First-principles data

AlBN2 (space group P-6m2) (at 4.5 GPa) was studied in PET-MAD-S 1.6+D3(BJ) (machine-learned potential), where its lowest optical phonon at the zone centre (negative if imaginary) equals -309.2 cm⁻¹.
PbSnO2 (space group P4mm) was studied in rVV10, where its lowest optical phonon at the zone centre (negative if imaginary) equals 95.40 cm⁻¹.
ZnSiN2 (space group R3m) (+0.5% biaxial strain in the (0001) plane) was studied in PBE, where its lowest optical phonon at the zone centre (negative if imaginary) equals 165.9 cm⁻¹.
Within PW91, NiAs-type IrSn (space group P63/mmc) is found to have a lowest optical phonon at the zone centre (negative if imaginary) of 99.02 cm⁻¹.
Within SevenNet-l3i5+D3(BJ) (machine-learned potential), AlInS3 (space group Cm) is found to have a lowest optical phonon at the zone centre (negative if imaginary) of 48.45 cm⁻¹.
t-ZrO2 (+1.5% shear strain between [001] and [100]) was studied in PBE, where its lowest optical phonon at the zone centre (negative if imaginary) equals 75.56 cm⁻¹.
perovskite KZnF3 (space group Pm-3m) (+1% uniaxial strain along [001]) was studied in PBEsol, where its lowest optical phonon at the zone centre (negative if imaginary) equals 117.8 cm⁻¹, its mean electronic relative permittivity equals 2.403, its long-wavelength refractive index (mean over directions) equals 1.550 and its birefringence (extraordinary less ordinary index) equals 0.001. As measured, unstrained KZnF3 (Pm-3m) has an electronic permittivity of 2.17 (single crystal, infrared reflectivity at room temperature) and a refractive index of 1.53 (at 589 nm).
Within SevenNet-0 (machine-learned potential), cubic PbCsCl3 (+0.8% biaxial strain in the (001) plane) is found to have a lowest optical phonon at the zone centre (negative if imaginary) of 17.99 cm⁻¹.
L12 Pd3Ni was studied in PET-OMat-S (machine-learned potential), where its lowest optical phonon at the zone centre (negative if imaginary) equals 137.7 cm⁻¹.
Within PET-MAD-S 1.6 (machine-learned potential), MoTaTiSi6 (space group P2) is found to have a lowest optical phonon at the zone centre (negative if imaginary) of 151.9 cm⁻¹.
Within CHGNet 0.3.0 (machine-learned potential), cubic AlAs (+1% biaxial strain in the (001) plane) is found to have a lowest optical phonon at the zone centre (negative if imaginary) of 100.9 cm⁻¹.
ordered Sn0.5Si0.5O2 (space group P321) was studied in MACE-MPA-0 (machine-learned potential), where its lowest optical phonon at the zone centre (negative if imaginary) equals -86.19 cm⁻¹.
zinc-blende InP (space group F-43m) (+1.5% biaxial strain in the (001) plane) was studied in Vashishta (force field), where its lowest optical phonon at the zone centre (negative if imaginary) equals 308.7 cm⁻¹.
ordered Ge0.75Si0.25 (space group P3m1) (+2.25% shear strain between [0001] and [11-20]) was studied in PBEsol, where its lowest optical phonon at the zone centre (negative if imaginary) equals 56.96 cm⁻¹.
Within PET-MAD-S 1.6 (machine-learned potential), SnPbK2Cl6 (space group P4/mmm) is found to have a lowest optical phonon at the zone centre (negative if imaginary) of -64.26 cm⁻¹.
Within SevenNet-l3i5+D3(BJ) (machine-learned potential), AlIn2N3 (space group Imm2) (-3.6% uniaxial strain along [001], other dimensions held) is found to have a lowest optical phonon at the zone centre (negative if imaginary) of 109.4 cm⁻¹.